Simulation summary

Compound, Symmetry, Case, Theory, Calculated Eg^dir [eV], experiment
KBe₂BO₃F₂, R32, initial structure: C2, hybrid DFT (HSE06), 8.069, optical gap 8.45 eV (UV absorption edge)